Calculated properties

1. Cr2MoO6 (space group P42/mnm): r2SCAN+rVV10 mean atomic volume 10.2 Å³/atom
2. Cs2ScAlS4 (space group C2, monoclinic): HSE06 mean atomic volume 34.0 Å³/atom
3. RbAg2Br3 (space group Cmc21): r2SCAN+rVV10 mean atomic volume 30.4 Å³/atom
4. Br (space group Pm-3n, cubic): r2SCAN+D3 mean atomic volume 29.3 Å³/atom [experiment: Br (Cmce): volume 31.89 Å³/atom (5 K, diffraction)]
5. Mg2NiSi (space group P63/mmc, hexagonal): GGA-PBE mean atomic volume 16.0 Å³/atom
6. LaNi2Ge2 (space group I4/mmm): r²SCAN mean atomic volume 17.3 Å³/atom
7. dolomite-type BaTi(BO3)2: r2SCAN+U mean atomic volume 12.1 Å³/atom [experiment: volume 11.92 Å³/atom (diffraction)]
8. ZnHfF6 (space group Fm-3m, cubic): r²SCAN mean atomic volume 16.2 Å³/atom
9. Rb2PtAs2 (space group Cmcm, orthorhombic): r²SCAN mean atomic volume 33.1 Å³/atom
10. RbFeO2 (space group P212121, orthorhombic): r2SCAN+U mean atomic volume 16.9 Å³/atom [experiment: RbFeO2 (Pbca): volume 16.86 Å³/atom (298 K, diffraction)]
11. Cs2LiAlF6 (space group Fm-3m, cubic): r2SCAN0 mean atomic volume 15.1 Å³/atom
12. SrCoOSe (space group P63mc, hexagonal): r2SCAN+rVV10 mean atomic volume 19.7 Å³/atom
13. Sr2Cu3O4Cl2 (space group I4/mmm): r2SCAN+rVV10 mean atomic volume 16.8 Å³/atom [experiment: volume 17.07 Å³/atom (diffraction)]
14. LiOH·H2O (space group Cmc21, orthorhombic): r2SCAN+D4 mean atomic volume 7.5 Å³/atom [experiment: LiH3O2 (C2/m): volume 7.59 Å³/atom (diffraction)]
15. RbSbTe2 (space group R-3m, rhombohedral): r2SCAN+rVV10 mean atomic volume 36.8 Å³/atom
16. NiZnSb (space group P4/nmm, tetragonal), spin polarization neglected: r²SCAN mean atomic volume 16.6 Å³/atom
17. Hf2Pd2Tl (space group P4/mbm, tetragonal): r²SCAN mean atomic volume 19.2 Å³/atom
18. Fe2Pt2Al (space group I4/mmm, tetragonal): r²SCAN mean atomic volume 13.7 Å³/atom
19. Mn2Ge (space group P-62m): r²SCAN mean atomic volume 14.1 Å³/atom
20. Cs2MoO4 (space group Fddd): HSE06 mean atomic volume 25.5 Å³/atom [experiment: Cs2MoO4 (Pnma): volume 23.15 Å³/atom (diffraction)]
21. CrMnFe2 (space group P-3m1), no spin: GGA-PBE mean atomic volume 10.7 Å³/atom
22. La2Cd3Cl12 (space group P-3, trigonal), spin polarization neglected: r2SCAN+rVV10 mean atomic volume 24.1 Å³/atom
23. Ca4P2O (space group I4/mmm, tetragonal): r2SCANh mean atomic volume 21.6 Å³/atom
24. Li3ScO3 (space group R-3c, rhombohedral): r²SCAN mean atomic volume 9.9 Å³/atom